Benchmark for AuCl3 (P21/c)

### Formation energy
| source | value | notes |
|---|---|---|
| PBEsol | -0.328 eV/atom | calculated |
| r2SCAN+rVV10 | -0.455 eV/atom | calculated |
| HSE06 | -0.312 eV/atom | calculated |
| r²SCAN | -0.407 eV/atom | calculated |
| revPBE+D3 | -0.307 eV/atom | calculated |
| r2SCAN+rVV10, corrected for spin-orbit coupling | -0.468 eV/atom | calculated |
| r2SCANh | -0.401 eV/atom | calculated |
| PET-OMATPES (a learned potential that was trained on r2SCAN), at its own relaxed structure and not DFT's | -0.405 eV/atom | calculated |
| PBE0 | -0.312 eV/atom | calculated |
| PET-OMat (a learned potential that was trained on PBE), at its own relaxed structure and not DFT's | -0.283 eV/atom | calculated |
| optB86b-vdW | -0.428 eV/atom | calculated |
| LDA | -0.456 eV/atom | calculated |
| MS2 | -0.291 eV/atom | calculated |
| RPA, on the r2SCAN+rVV10 structure | -0.28 eV/atom | calculated |
| experiment | -28.1 kcal/mol, or -0.305 eV/atom | formation enthalpy, 298 K |

### Density
| source | value | notes |
|---|---|---|
| r2SCAN+D3(BJ) | 4.857 g/cm³ | calculated |
| r2SCAN+D4 | 4.75 g/cm³ | calculated |
| HSE06+D3 | 4.418 g/cm³ | calculated |
| r2SCAN+rVV10 | 4.91 g/cm³ | calculated |
| rev-vdW-DF2 | 4.858 g/cm³ | calculated |
| experiment | 4.7 g/cm³ | monoclinic, 298 K |
| experiment | 4.67 g/cm³ | - |

### Volume
| source | value | notes |
|---|---|---|
| PBEsol | 27.57 Å³/atom | calculated |
| LDA | 23.62 Å³/atom | calculated |
| revPBE+D3 | 25.92 Å³/atom | calculated |
| r2SCAN+D4 | 26.51 Å³/atom | calculated |
| PET-MAD-S 1.6+D3(BJ) (machine-learned potential) | 25.55 Å³/atom | calculated |
| optB86b-vdW | 26.1 Å³/atom | calculated |
| HSEsol | 28.63 Å³/atom | calculated |
| HSE06 | 33.55 Å³/atom | calculated |
| r²SCAN | 27.95 Å³/atom | calculated |
| MACE-MPA-0+D3(BJ) (machine-learned potential) | 26.99 Å³/atom | calculated |
| PBE0 | 33.67 Å³/atom | calculated |
| r2SCAN+rVV10 | 25.63 Å³/atom | calculated |
| LAK | 26.94 Å³/atom | calculated |
| vdW-DF3-opt2 | 25.7 Å³/atom | calculated |
| experiment | 26.81 Å³/atom | diffraction |